Formula & Space group & Method & Remark & Result & experimental value \\
\hline
Ga₂Sn₂S₅ & Pna2₁ & vdW-DF2 & - & theoretical band gap 1.85 eV & Ga2Sn2S5 (orthorhombic): band gap 2.02 eV \\
YB₆ (yttrium hexaboride) & Pm3̄m & revTPSS & - & volume 9.7 Å³/atom & - \\
BaSnS₂ & P2₁/c & revPBE+D3 & - & volume 28.0 Å³/atom & volume 28.57 Å³/atom (diffraction) \\
K₂Mn(SO₄)₂·2H₂O & P1̄ & r2SCAN+D3 & D3 may have made this false & theoretical least direct gap 3.99 eV & - \\